Simulation summary

When LaMgBeH7 (P1) is calculated with r²SCANh, the calculated minimum vertical gap between the valence and conduction bands is 4.45 eV and the volumetric mass density is 2.92 g/cc.

When orthorhombic NaLu₂NbO₆ (Pnnm) is calculated with DFT (r2SCAN), the magnetization M is 0.00 μB/atom.

When cubic RhTeI (F4̄3m) is calculated with r²SCAN+D4, the calculated band-gap energy is 0.94 eV.

We ran DFT (r2SCAN) on monoclinic Sr₂InTaO₆ (P2₁/c) and found that its volumetric mass density is 7.01 g/cc, its decomposition energy (negative if stable) is -42 meV per atom and its cohesive energy (E_coh) is 6.08 eV per atom.

We ran rev-vdW-DF2 on monoclinic TlSO₃Cl (P2₁/m) and found that its magnetization M is 0.00 μB/atom.

We ran r²SCAN+rVV10 fit to orders, mean field on cubic cesium manganese triiodide (Pm3̄m) and found that its MFA antiferromagnetic transition temperature T_N by energy-mapping analysis is 168 K.

We ran r²SCAN+rVV10 on rhombohedral Rb₂Zr(BO₃)₂ (R3̄m) and found that its magnetization M is 0.00 μB/atom.

We ran HSEsol on K2BrCl (Cm) and found that its calculated minimum vertical gap between the valence and conduction bands is 5.75 eV and its volumetric mass density is 2.44 g/cc.

When tetragonal Na₂Sc₂Sb₂O (I4/mmm) is calculated with r²SCAN+rVV10, the average volume per atom is 20.3 Å³ per atom.

We ran r²SCAN+U on Yb6Ni3Al7O24 (C2/c) (remark: the magnetic order is undecided) and found that its magnetization M is 0.03 μB/atom.

We ran DFT (r2SCAN) on Ac2MoH6 (Fm-3m) and found that its average volume per atom is 13.5 Å³ per atom.

We ran DFT (PBE) on CuHgSeCl (Pbam) and found that its average volume per atom is 25.5 Å³ per atom. Experiment gives it a volume of 23.54 Å³/atom (diffraction).